First-principles data

Calculations on Ag3GeF7 (No. 160) (+1.5% uniaxial deformation along [11-20]) with DFT-PBEsol yield a volume of 13.0 Å³ per atom.
Calculations on Zr2S2SeTe (No. 11) with PET-OMat-S (machine-learned potential) (remark: doubtful: it relaxed to a cell whose proportions differ from the given one's by over 8%) yield a volume of 31.0 Å³ per atom.
With DFT-r2SCAN, we obtain for WCaO4 (No. 166) a volume of 11.3 Å³ per atom. When WCaO4 (I41/a) is measured, the volume is 13.03 Å³/atom (diffraction).
With DFT-r2SCAN, we obtain for MnBeS2 (No. 122) (at a pressure of 1.5 GPa) a volume of 17.2 Å³ per atom.
Calculations on NiPt6Fe (No. 123) (under biaxial strain of +2% in the (001) plane) with SevenNet-l3i5 (machine-learned potential) yield a volume of 14.8 Å³ per atom.
Calculations on LiS8 (No. 8) (at a pressure of 3 GPa) with DFT-r2SCAN yield a volume of 19.8 Å³ per atom.
With DFT-r2SCAN, we obtain for InLiKAs (No. 160) a volume of 28.0 Å³ per atom.
Calculations on In6NSb2PAs2 (No. 8) (under biaxial strain of -1.2% in the (001) plane) with DFT-PBEsol yield a volume of 26.7 Å³ per atom.
Calculations on MoVO5 (No. 85) with MACE-MPA-0 (machine-learned potential) (remark: doubtful) yield a volume of 15.1 Å³ per atom. As measured, it has a volume of 13.30 Å³/atom (diffraction).
Calculations on TiC (No. 194) (at a pressure of 4 GPa) with rMS-RPBEl yield a volume of 10.7 Å³ per atom. In the lab, TiC (Fm-3m) at ambient pressure shows a volume of 10.13 Å³/atom (diffraction).
With DFT-PBEsol, we obtain for Ga2In2B4AsP7 (No. 1) (P1 chemical order, 25% hetero-pairs) a volume of 16.6 Å³ per atom.
Calculations on CsCl-type NpAs (Pm-3m) with mBEEF yield a volume of 20.3 Å³ per atom. In the lab, NpAs (Fm-3m) shows a volume of 24.67 Å³/atom (diffraction).